Simulation summary

Ba2SrAl2MoO9 (space group P-3m1) / DFT (PBEsol) / ε(0): 30
Cs₂Y₂S₃Te (space group P3m1, #156) / DFT (r2SCAN) / ε(0): 12
InS (space group Pnnm), -1.5% biaxial strain in the (010) plane / DFT (PBEsol) (remark: doubtful: it relaxed to a cell whose proportions differ from the given one's by over 8%) / ε(0): 20
BeZn4SSe4 (space group R3m), on the lattice of BeCd4SSe4 / DFT (r2SCAN) / ε(0): 13
SrAlInSnO₆ (space group R3, #146), (112̄0) biaxial strain, ε = -2% / DFT (r2SCAN) / ε(0): 9
MgBe₂ZnSe₃S (space group Cm, #8) / DFT (r2SCAN) / ε(0): 8
Ba2SrSO6 (space group Fm-3m), at 3 GPa / DFT (PBEsol) / ε(0): 15
α-strontium metasilicate (space group C2/c, #15) / DFT (PBEsol) / ε(0): 8 [lab value: static permittivity 7 (approximate value)]
BeAl₂Se₄ (space group I4̄, #82) / DFT (r2SCAN) / ε(0): 8
scandium arsenate (ScAsO₄) (space group I4₁/a, #88) / DFT (PBEsol) / ε(0): 16
Be₂PN₃ (space group Cmc2₁, #36), uniaxially strained by +0.75% along [001] / r2SCAN+D3(BJ)-ATM / ε(0): 9
MgCdSeS (space group I41md) / DFT (PBEsol) (remark: doubtful) / ε(0): 28
KInO₂ (space group R3̄m, #166), lattice parameters set to KLuO₂ values / PBEsol+D4 / ε(0): 11
CaF2 (space group Fm-3m), +2% uniaxial strain along [110] / DFT (PBEsol) / ε(0): 8 [lab value: unstrained CaF2 (fluorite, Fm-3m): static permittivity 6.7 (at 640 kHz)]
LiNbO2 (space group P63/mmc) / r2SCAN+D3(BJ)-ATM / ε(0): 14
AcInF₆ (space group R3̄m, #166), at a pressure of 8 GPa / DFT (r2SCAN) / ε(0): 14
Ba₂SSe (space group P4/mmm, #123) / DFT (PBEsol) / ε(0): 15
In₄SnO₈ (space group C2/m, #12) / DFT (PBEsol) (remark: doubtful) / ε(0): 11
KLiCu₂Br₄ (space group I222, #23) / DFT (PBEsol) / ε(0): 8
CsCaP (space group P4/nmm, #129) / DFT (r2SCAN) / ε(0): 12
HgBe₃S₃Se (space group R3m, #160), uniaxially strained by -1% along [112̄0] / DFT (r2SCAN) / ε(0): 10
CsNa₂BiBr₆ (space group R3, #146), +2.4% biaxial (0001) strain at constant perpendicular cell length / DFT (r2SCAN) / ε(0): 9
Mg₃Te₂S (space group Cc, #9), at a pressure of 1 GPa / DFT (r2SCAN) / ε(0): 7
Fr₂Rb₆Te₃Se (space group Fmm2, #42) / DFT (r2SCAN) / ε(0): 6
Mg2HgZn2Se5 (space group I-4m2), at 1 GPa / DFT (PBEsol) (remark: doubtful) / ε(0): 11
LiNbO3-type lithium tantalate, (101̄0) biaxial strain, ε = +1.6% / DFT (r2SCAN) (remark: doubtful: two programs disagree under PBEsol) / ε(0): 37 [lab value: unstrained LiTaO3 (LiNbO3 type, R3c): static permittivity 47 (single crystal, at 1 kHz)]
orthorhombic magnesium silicon nitride, (100) biaxial strain, ε = +2.25% / DFT (PBEsol) / ε(0): 9 [lab value: unstrained MgSiN2 (Pna21): static permittivity 9.5 (powder)]
In2CN2O2 (space group P63/mmc) / DFT (r2SCAN) / ε(0): 19
Mg₂PdO₄ (space group Cmmm, #65) / r2SCAN+D3(BJ) / ε(0): 9
K₂Li₂SeTe (space group P4mm, #99), +2.4% strain along the [110] axis, no transverse cell relaxation / r2SCAN+D3(BJ) / ε(0): 8
NaBiHf₂O₆ (space group R3, #146) / DFT (r2SCAN) / ε(0): 31
powellite (calcium molybdate) / DFT (PBEsol) / ε(0): 12 [lab value: static permittivity 10.79 (scheelite, tetragonal, ceramic, microwave dielectric measurement)]